Computed values

formula & symmetry & case & experiment & method & remark & result \\
\hline
orthorhombic Ba$_{2}$CaGa$_{2}$N$_{4}$ & Pnna, No. 52 & - & - & r²SCAN+rVV10 & - & enthalpy of formation -0.80 eV per atom \\
orthorhombic Be$_{2}$GaGeSiN$_{5}$ & C222, No. 21 & (051)-oriented surface & - & r²SCAN & - & surface energy 2.56 J m-2 \\
Ca2DyTaO6 & R3 & (11-20) surface, against: GaAs & - & band alignment (HSE06, as a correction to r²SCAN) & a learned potential puts a cut that couldn't be used 0.33 J/m² lower; 4f levels left out & E$_{CBM}$ − E$_{CBM}$(GaAs) at the HSE06 level 2.78 eV; HSE06 hole injection barrier from GaAs 2.20 eV; limiting band-offset barrier for carriers from GaAs at the most stable face (HSE06) 2.20 eV \\
orthorhombic YPd & Pnma, No. 62 & (210)-oriented surface & - & r²SCAN & - & surface energy 1.12 J m-2 \\
trigonal LiHf$_{2}$ZrRu$_{2}$Ir$_{3}$Al$_{2}$Si & P3m1, No. 156 & - & - & r²SCAN & - & bulk modulus B 206 GPa \\
CdTiO3 & P63/mmc & - & CdTiO3 (Pnma): band gap = 2.8 eV (powder, diffuse reflectance) & HSEsol & - & theoretical band-gap energy 2.17 eV \\
tetragonal RbGdHfO$_{4}$ & P$\bar{4}$2$_{1}$m, No. 113 & - & - & HSE06 & - & theoretical direct gap E$_{g}$^dir 5.14 eV \\
trigonal Ti$_{19}$GeS$_{36}$ & P$\bar{3}$m1, No. 164 & - & - & r²SCAN & - & magnetic moment 0.00 Bohr magnetons per atom \\
monoclinic Sb$_{3}$O$_{4}$F$_{7}$ & P2$_{1}$/m, No. 11 & - & - & r²SCAN+rVV10 & - & density 4.87 g/cm3; cohesive energy per atom 3.89 eV per atom \\
LiV2Te3 & P6322 & - & - & r²SCAN+rVV10 & - & cell volume per atom 22.5 Å³ per atom \\
Ni3Sn-type La3Al & P63/mmc & (11-20) surface & - & r²SCAN & - & surface energy 0.89 J m-2 \\
aktashite (Cu$_{6}$Hg$_{3}$As$_{4}$S$_{12}$) & - & (01$\bar{1}$2)-oriented surface & - & r²SCAN & - & surface energy 0.35 J m-2 \\